| crystal | case | method | cell volume per atom [A^3/atom] | experiment |
|---|---|---|---|---|
| Ti$_{5}$Al$_{2}$C$_{3}$ MAX phase | uniaxial strain ε = +2% along [1-100] | CHGNet 0.3.0 (machine-learned potential) | 13.3 | - |
| w-indium mononitride | (0001) plane strained biaxially by +1.6% | LDA | 15.3 | unstrained InN (P63mc): volume 15.39 Å³/atom (diffraction) |